First-principles data

[PBEsol+D3(BJ)] In₇Te₁₀ (space group R32, No. 155), point defect Ge_Te (site 5 of 5), 1 in 20: computed largest spacing between adjacent energy levels near the Fermi level = 0.653 eV, computed occupied-unoccupied gap = 0.653 eV
[r²SCAN+SOC] BaMgSiS₄ (space group P2₁/m, No. 11), neutral point defect Sᵢ, 28-atom cell: computed largest spacing between adjacent energy levels near the Fermi level = 3.201 eV, computed occupied-unoccupied gap = 3.201 eV
[HSE06 hybrid DFT] MgCu2GeSe4 (space group I-42m), (100) surface, 5.7 Å film: average nearest-neighbor distance = 2.371 Å, vertical distance between the film's topmost and bottommost nuclei = 5.433 Å, closest atom–atom distance = 2.350 Å
[DFT (PBEsol)] UCuSb₂ (space group P4/nmm, No. 129): mean atomic volume = 21.4 Å³ per atom
[MACE-MPA-0 (machine-learned potential)] LaTiO3 (space group C2/m), (001) surface, 11.7 Å film: surface energy per unit area = 0.89 J/m2
[r2SCAN meta-GGA] In2Ga2Al3N7 (space group R3m), neutral Al vacancy (site 1 of 3), 42-atom cell: mean outward relaxation of the nearest neighbours around the defect = 0.323 Å, maximum host-atom displacement = 0.350 Å
[DFT (PBEsol)] Be4CdTe5 (space group I-4m2): electron effective mass m* = 0.37 m_e
[rVV10] ordered W₀.₂₅Mo₀.₇₅Se₂ (space group Imm2, No. 44): computed largest spacing between adjacent energy levels near the Fermi level = 0.814 eV, computed occupied-unoccupied gap = 0.814 eV
[r²SCAN+SOC] Pt₂AgGa (space group P4/mmm, No. 123), point defect Al_Ga, 1 in 8: electronic density of states near the Fermi level (within about 0.4 eV) = 0.246 states/eV per atom
[DFT (PBEsol)] Hf5TaC6 (space group C2/m): computed bandgap energy = 0.00 eV
[HSE06 hybrid DFT] Zn₃Ga₂Si₃N₈ (space group Cmm2, No. 35), neutral point defect v_N (next to 1 Ga, 1 Si and 2 Zn), 32-atom cell (remark: doubtful): net spin magnetic moment per cell = 0.000 μB, maximum spin magnetic moment on a single atom = 0.000 μB
[DFT (PBEsol)] VTaGe (space group P6̄2m, No. 189): mean atomic volume = 15.0 Å³ per atom
[HSE06 hybrid DFT] beta-cadmium oxalate: computed largest spacing between adjacent energy levels near the Fermi level = 5.235 eV, computed occupied-unoccupied gap = 5.235 eV
[rVV10] ordered W₀.₂Mo₀.₈S₂ (space group Cm, No. 8) (remark: without LO-TO splitting): top zone-centre optical mode = 438 1/cm
[HISS] HgZn4S3Se2 (space group Imm2), (100) surface, 7.9 Å film (remark: doubtful: it includes the strain energy of another functional's geometry): surface energy per unit area = 0.40 J/m2
[r2SCAN meta-GGA] yavapaiite-type BaHfP₂O₈, point defect As_P, 1 in 6: cell length a = 8.599 Å, unit-cell parameter b = 5.358 Å, lattice constant c = 7.890 Å, avg. dopant–NN distance (4 neighbors) = 1.681 Å, volume change per atom = 1.509 %
[DFT (PBEsol)] 2H delafossite YCuO₂, point defect H_O, 1 in 16: energy of substitution = 5.32 eV
[HSE06 hybrid DFT] In3Al2N4As (space group R3m), (11-20) surface, 5.3 Å film: computed bandgap energy = 0.99 eV
[optB88-vdW] Y2RhSn (space group P21/m), (010) surface, 5.8 Å film (remark: doubtful: it includes the strain energy of another functional's geometry): surface energy per unit area = 1.26 J/m2
[optB86b-vdW+SOC] U₂AsN₂ (space group P3̄m1, No. 164): electronic density of states near the Fermi level (within about 0.2 eV) = 1.757 states/eV per atom, maximum spin magnetic moment on a single atom = 1.003 μB, largest orbital moment magnitude on any atom = 1.553 μB [experimental value: ordered moment 1.6 μB (for U, 4 K, neutron diffraction)]
[DFT (PBEsol)] PdAl₄Si (space group R3̄m, No. 166), (112̄0) surface plane, 6.3 Å film: WF = 4.47 eV
[vdW-DF-cx] Ge₈Si₅C₃ (space group Cm, No. 8), neutral point defect v_Si (site 5 of 5), 48-atom cell: electronic density of states near the Fermi level (within about 0.4 eV) = 0.208 states/eV per atom
[HSE06 hybrid DFT] MgGa₂Se₂Te₂ (space group P1, No. 1), point defect Al_Mg, 1 in 5: computed largest spacing between adjacent energy levels near the Fermi level = 2.172 eV, computed occupied-unoccupied gap = 0.000 eV
[optB88-vdW] 1T-PtSe2 (space group P-3m1), Mg substituting for Pt, 1 in 9: electronic density of states near the Fermi level (within about 0.4 eV) = 0.294 states/eV per atom